Q: What does DFT-PBEsol give for Fe$_6$Co (space group I4/mmm)?
A: The volume is 10.9 Å³ per atom.

Q: What does rVV10 give for Hf$_2$TiTaS$_2$Te$_5$Se (space group Pm)?
A: The volume is 27.3 Å³ per atom.

Task: estimate the DFT-HSE06 result for Tl4InI5 (space group Immm).
Answer: volume 44.6 Å³ per atom

Task: estimate the Stillinger-Weber (force field) result for CdHg$_4$S$_2$Se$_3$ (space group Imm2).
Answer: volume 26.8 Å³ per atom

Q: What does MACE-MPA-0 (machine-learned potential) give for ScMo$_2$Al$_3$In (space group Fmm2)?
A: The volume is 17.6 Å³ per atom.

Q: What does PET-MAD-S 1.6 (machine-learned potential) give for VGe$_2$ (space group P6$_2$22)?
A: The volume is 14.3 Å³ per atom.

Q: What does SevenNet-l3i5 (machine-learned potential) give for MgYCo$_4$ (space group F$\bar{4}$3m)?
A: The volume is 14.4 Å³ per atom.

Q: What does PET-MAD-S 1.6 (machine-learned potential) give for Cd4ZnSeTe4 (space group Cm)?
A: The volume is 32.4 Å³ per atom.

Task: estimate the DFT-HSE06 result for LiAuS2 (space group C2/m).
Answer: volume 19.4 Å³ per atom

Q: What does r²SCAN+SOC give for MgYAg$_2$ (space group P4/mmm)?
A: The volume is 21.1 Å³ per atom.

Q: What does PET-OMat-S (machine-learned potential) give for BaCa2Pb (space group Cmcm)?
A: The volume is 41.3 Å³ per atom.

Q: What does DFT-r2SCAN give for Mg$_2$PtPd$_3$ (space group Cmmm)?
A: The volume is 15.4 Å³ per atom.

Task: estimate the DFT-r2SCAN result for ScF$_3$ (space group Pm$\bar{3}$m).
Answer: volume 16.5 Å³ per atom
When it is measured, the volume is 16.15 Å³/atom (300 K, diffraction).

Q: What does OFR2 give for YPb$_3$ (space group Pm$\bar{3}$m)?
A: The volume is 27.8 Å³ per atom.
In experiments on YPb3 (Pm-3m), the volume is 27.89 Å³/atom (diffraction).

Q: What does DFT-PBEsol give for Zr$_2$Pd$_2$Au (space group Cmcm)?
A: The volume is 17.8 Å³ per atom.

Task: estimate the revTPSS result for K$_2$Au$_2$ZrTe$_4$ (space group C222).
Answer: volume 32.5 Å³ per atom